Computed values

[r²SCAN] KCdSbI5Br (P1): modulus of rigidity (Hill average) = 4.86 GPa, Young's modulus (Voigt–Reuss–Hill average) = 12.82 GPa, Poisson's ratio (Hill) = 0.320, polycrystalline longitudinal elastic wave velocity vl = 2.077 km/s, shear sound speed (polycrystalline) = 1.069 km/s
[PET-MAD-S 1.6+D3(BJ) (machine-learned potential)] Cs2PbH4 (I4/mmm): modulus of rigidity (Hill average) = 13.33 GPa, Young's modulus (Voigt–Reuss–Hill average) = 31.61 GPa, elastic stiffness constant C11 = 45.66 GPa, elastic stiffness constant C12 = 2.62 GPa, elastic stiffness constant C13 = 4.57 GPa, elastic stiffness constant C33 = 36.60 GPa
[PET-OMat-S (machine-learned potential)] Ba1 Mg4 Sr1 (Imm2): modulus of rigidity (Hill average) = 7.46 GPa, Young's modulus (Voigt–Reuss–Hill average) = 19.73 GPa, Poisson's ratio (Hill) = 0.323, polycrystalline longitudinal elastic wave velocity vl = 3.335 km/s, shear sound speed (polycrystalline) = 1.706 km/s, Debye temperature derived from elastic moduli = 174.3 K
[PET-OMAD-S (machine-learned potential)] Al2 As3 Ga4 P3 (P3m1): modulus of rigidity (Hill average) = 39.35 GPa, Young's modulus (Voigt–Reuss–Hill average) = 99.69 GPa, elastic stiffness constant C11 = 129.2 GPa, elastic stiffness constant C12 = 51.59 GPa, elastic stiffness constant C13 = 31.86 GPa, elastic stiffness constant C33 = 152.3 GPa
[PET-MAD-S 1.6 (machine-learned potential)] Ge1 Sc1 Zn2 (P4/mmm): modulus of rigidity (Hill average) = 43.41 GPa, Young's modulus (Voigt–Reuss–Hill average) = 111.7 GPa, elastic stiffness constant C11 = 151.6 GPa, elastic stiffness constant C12 = 78.41 GPa, elastic stiffness constant C13 = 53.78 GPa, elastic stiffness constant C33 = 120.9 GPa
[PET-OMAD-S (machine-learned potential)] cubic gallium(III) nitride: modulus of rigidity (Hill average) = 100.0 GPa, Young's modulus (Voigt–Reuss–Hill average) = 253.0 GPa, relative energy vs. the wurtzite polymorph = 4.09 meV per atom, Poisson's ratio (Hill) = 0.265, empirically predicted hardness HV = 15.10 GPa, polycrystalline longitudinal elastic wave velocity vl = 7.156 km/s [experiment: Knoop hardness 1830 kgf/mm² (zincblende); GaN (F-43m): Young's modulus 293 GPa (film, Berkovich nanoindentation); GaN (P63mc): shear modulus 123 GPa (isotropic average of measured elastic constants), longitudinal speed of sound 7.8 km/s (from the single-crystal elastic constants); GaN (wurtzite, P63mc): Poisson's ratio 0.23]
[PET-OMat-S (machine-learned potential)] Al4 Ge1 Lu2 Si1 Zn2 (Amm2): modulus of rigidity (Hill average) = 11.93 GPa, Young's modulus (Voigt–Reuss–Hill average) = 34.06 GPa, Poisson's ratio (Hill) = 0.427, polycrystalline longitudinal elastic wave velocity vl = 3.860 km/s, shear sound speed (polycrystalline) = 1.375 km/s, Debye temperature derived from elastic moduli = 177.0 K
[MACE-MPA-0 (machine-learned potential)] K2 Ni2 S4 Sr1 (C2/m): modulus of rigidity (Hill average) = 11.66 GPa, Young's modulus (Voigt–Reuss–Hill average) = 27.88 GPa, largest normal-mode wavenumber at the simulation cell's Brillouin-zone center = 256.4 cm-1, Poisson's ratio (Hill) = 0.195, polycrystalline longitudinal elastic wave velocity vl = 3.190 km/s, shear sound speed (polycrystalline) = 1.963 km/s